Calculated properties

According to r2SCAN, monoclinic Sr2SbSnBi (No. 11) has a V/N of 37.6 Å^3/atom. At the AM05 level, tetragonal TlNa2PSe4 (No. 121) (2 GPa) shows a V/N of 26.3 Å^3/atom. At the r²SCAN+SOC level, CaYAu2Li2 (Cm) shows a V/N of 20.9 Å^3/atom. At the HSE06+D3(BJ) level, triclinic AuPSe4 (No. 2) shows a V/N of 26.7 Å^3/atom. According to PBEsol, Y3LuCo4C4 (I-42m) has a V/N of 14.4 Å^3/atom. According to vdW-DF3-opt2, monoclinic ZnAg2SiS2Se2 (No. 5) has a V/N of 22.3 Å^3/atom. At the TM level, orthorhombic AlGaInSc (No. 47) shows a V/N of 18.4 Å^3/atom. At the r2SCAN level, hexagonal WSi2 (No. 180) (uniaxial [1-100] strain of -0.5%) shows a V/N of 13.3 Å^3/atom. Experimentally, unstrained WSi2 (I4/mmm) has a volume of 13.48 Å³/atom (diffraction). According to PBEsol, alpha-Sn (No. 227) ((110)-plane biaxial strain: -1%) has a V/N of 34.6 Å^3/atom. When unstrained Sn (Fd-3m) is measured, the volume is 34.19 Å³/atom (diffraction). According to r2SCAN, rhombohedral Al3InMg2O8 (No. 166) has a V/N of 10.3 Å^3/atom. According to HSE06, tetragonal FeCrTa2 (No. 123) (remark: doubtful) has a V/N of 15.0 Å^3/atom. According to PBEsol+D4, rock-salt ZnO (Fm-3m) (-0.5% uniaxial strain along [111]) has a V/N of 9.5 Å^3/atom. Experimentally, unstrained ZnO (P63mc) has a volume of 11.90 Å³/atom (293 K, diffraction). According to r2SCAN, CuRhS2 (R-3m) has a V/N of 18.2 Å^3/atom. According to SCAN+rVV10, KS (Immm) has a V/N of 31.8 Å^3/atom. According to SCAN+rVV10, BeCdSSe (Pmc21) has a V/N of 20.5 Å^3/atom. At the HSE06 level, cubic Sn6SiO8 (No. 216) (10 GPa) shows a V/N of 15.9 Å^3/atom. Experiment gives Sn6SiO8 (P63mc) at ambient pressure a volume of 18.77 Å³/atom (diffraction). At the PET-OMat-S (machine-learned potential) level, tetragonal MoSrO4 shows a V/N of 15.1 Å^3/atom. Experiment gives MoSrO4 (I41/a) a volume of 14.59 Å³/atom (diffraction). According to SevenNet-l3i5 (machine-learned potential), rhombohedral Bi3Al3KCs2H3 (No. 146) has a V/N of 30.1 Å^3/atom. At the r²SCAN+SOC level, orthorhombic Pt2Ta (No. 71) (12 GPa) shows a V/N of 15.2 Å^3/atom. As measured, Pt2Ta (Cmcm) at ambient pressure has a volume of 15.90 Å³/atom (diffraction). At the PBEsol level, Hf2CSn MAX phase (No. 194) shows a V/N of 17.0 Å^3/atom. According to rSCAN, Si (Ia-3) (at 2 GPa) has a V/N of 18.0 Å^3/atom. As measured, Si (Ia-3) at ambient pressure has a volume of 18.26 Å³/atom (diffraction). According to PBEsol+D3(BJ), tetragonal BaO2 (uniaxial [110] strain of -1.5%) has a V/N of 15.8 Å^3/atom. Measurements on unstrained BaO2 (I4/mmm) find a volume of 16.52 Å³/atom (diffraction). At the PBEsol level, cubic SnIrMnTi (No. 216) shows a V/N of 14.6 Å^3/atom. At the r²SCAN+SOC level, tetragonal Sc2Y2Ge2N (No. 139) shows a V/N of 20.0 Å^3/atom.